La2CoSi (space group R3m) / r2SCAN+rVV10 / mean atomic volume 27.0 Å³/atom
tetragonal TiTa3Mn4 (space group P4/mmm, no. 123) / DFT (r2SCAN) / mean atomic volume 13.9 Å³/atom
trigonal Rb3Sc(PO4)2 (space group P-3m1, no. 164) / DFT (r2SCAN) / mean atomic volume 15.2 Å³/atom
triclinic AgNbS4 (space group P1, no. 1) / DFT (r2SCAN) / mean atomic volume 23.3 Å³/atom
Y6GeSb3Se2 (space group C2/m) / r2SCAN+rVV10 / mean atomic volume 26.9 Å³/atom
tetragonal Y5Rh2Bi (space group I4/mcm, no. 140) / DFT (r2SCAN) / mean atomic volume 25.9 Å³/atom
rutile-type CaBr2 / r2SCAN+rVV10 / mean atomic volume 33.0 Å³/atom; vs experiment: CaBr2 (Pnnm): volume 32.74 Å³/atom (diffraction)
monoclinic K3Ca2HfO6 (space group C2/m, no. 12) / DFT (r2SCAN) / mean atomic volume 15.4 Å³/atom
orthorhombic AgScTe2O8 (space group Cmmm, no. 65) / DFT (r2SCAN) / mean atomic volume 12.6 Å³/atom
Sr2Ag5Ga5 (space group Pmmm) / DFT (r2SCAN) / mean atomic volume 20.3 Å³/atom
tetragonal Ta4Mo (space group I4/mmm, no. 139) / DFT (r2SCAN) / mean atomic volume 17.5 Å³/atom
rhombohedral Rb4CaBr6 (space group R-3c, no. 167) / r2SCAN+rVV10 / mean atomic volume 36.5 Å³/atom
monoclinic TiTa2C2 (space group C2/c, no. 15) / DFT (r2SCAN) / mean atomic volume 12.7 Å³/atom
trigonal CaBiPuO6 (space group P-31c, no. 163) / DFT (r2SCAN) / mean atomic volume 15.2 Å³/atom
Y2VRu5Si2 (space group P4/mbm) / DFT (r2SCAN) / mean atomic volume 15.6 Å³/atom
Zr3Rh5 (space group Cmcm) / DFT (r2SCAN) / mean atomic volume 16.4 Å³/atom
orthorhombic CsFeBP3O11 (space group Pnma, no. 62) / r2SCAN+U / mean atomic volume 13.8 Å³/atom; vs experiment: volume 13.38 Å³/atom (293 K, diffraction)
orthorhombic WRhIr2 (space group Amm2, no. 38) / DFT (r2SCAN) / mean atomic volume 14.3 Å³/atom
tetragonal Ta2WCo9 (space group P4/mmm, no. 123) / DFT (r2SCAN) / mean atomic volume 11.7 Å³/atom
tetragonal Pt5GeP (space group P4/mmm, no. 123) / DFT (r2SCAN) / mean atomic volume 15.3 Å³/atom
monoclinic Mg2CoTa2O8 (space group C2/c, no. 15) / r2SCAN+U / mean atomic volume 11.1 Å³/atom
tetragonal Y2TiTaSi2 (space group P-4m2, no. 115) / DFT (r2SCAN) / mean atomic volume 20.6 Å³/atom
triclinic Nb2F13 (space group P-1, no. 2) / r2SCAN+rVV10 / mean atomic volume 13.4 Å³/atom
triclinic TlCrSn2Cl8 (space group P-1, no. 2) / r2SCAN+U+rVV10 / mean atomic volume 26.4 Å³/atom
orthorhombic Ba4PAt3 (space group Cmmm, no. 65) / r2SCAN+rVV10 / mean atomic volume 43.0 Å³/atom
TaV2B (space group Cmcm) / DFT (r2SCAN) / mean atomic volume 12.4 Å³/atom
monoclinic AgVTeO5 (space group P21/c, no. 14) / DFT (r2SCAN) / mean atomic volume 13.9 Å³/atom
monoclinic NaUICl4 (space group C2/m, no. 12) / r2SCAN+U / mean atomic volume 38.1 Å³/atom
orthorhombic Ni3Zn (space group Pmmn, no. 59) / DFT (r2SCAN) / mean atomic volume 11.0 Å³/atom
orthorhombic CaMnOS (space group Cmc21, no. 36) / DFT (r2SCAN) / mean atomic volume 18.1 Å³/atom
Pd14PtSe (space group Amm2) / DFT (r2SCAN) / mean atomic volume 15.2 Å³/atom
orthorhombic BaInAs (space group Pnma, no. 62) / r2SCAN+rVV10 / mean atomic volume 31.6 Å³/atom